Computed values

We ran r2SCAN+rVV10 on Na5Bi4 intermetallic (I4/mmm, No. 139) and found that its net magnetization is 0.00 μ_B/atom.

We ran r2SCAN meta-GGA on KW4O8 (I4/m) and found that its mass density is 10.21 g/cm³, its cohesive energy Ec is 6.26 eV atom⁻¹ and its total DOS at the Fermi energy is 0.24 per eV per atom.

We ran r2SCAN+rVV10 on RbBiSe2 (rubidium bismuth selenide) (R-3m, No. 166) and found that its mass density is 5.94 g/cm³, its formation energy ΔEcp relative to the most competing phases is -43 meV/atom and its cohesive energy Ec is 3.11 eV atom⁻¹.

We ran DD-r2SCANH with spin-orbit coupling on Rb3Ta3V2O14 (P31m) and found that its calculated bandgap energy is 4.63 eV.

We ran r2SCAN meta-GGA on TbMn2Si2 (terbium manganese silicide) (I4/mmm, No. 139) and found that its V/N is 16.7 Å^3/atom.

When KNa5H5F (C2/m, No. 12) is calculated with HSE06 hybrid DFT, the calculated bandgap energy is 4.56 eV.

We ran r2SCAN+rVV10 on Cr(SH)S (R3m, No. 160) and found that its net magnetization is 0.00 μ_B/atom.

When ferroelastic Pb3(PO4)2 is calculated with r2SCAN+rVV10, the V/N is 13.7 Å^3/atom. In experiments on it, the volume is 13.72 Å³/atom (diffraction).

When BaCu2P2 (I4/mmm) is calculated with DFT (PBEsol), the mass density is 5.88 g/cm³ and the total DOS at the Fermi energy is 0.49 per eV per atom.

We ran r2SCAN meta-GGA on Y3Pd2Pt4In3 intermetallic (P-3m1, No. 164) and found that its mass density is 11.49 g/cm³, its cohesive energy Ec is 5.18 eV atom⁻¹ and its total DOS at the Fermi energy is 0.453 per eV per atom.

We ran phonons alone in r2SCAN, at 300 K on Y3As2Te (P-3m1, No. 164) and found that its electron mean free path λ at 300 K (r2SCAN) is 15.3 nm.

We ran r2SCAN+rVV10 on TiS (titanium sulfide) (P63/mmc, No. 194) and found that its mass density is 4.52 g/cm³, its formation energy ΔEcp relative to the most competing phases is 66 meV/atom, its cohesive energy Ec is 5.63 eV atom⁻¹ and its total DOS at the Fermi energy is 0.69 per eV per atom. Experiment gives it a density of 4.46 g/cm³ (hexagonal, theoretical density).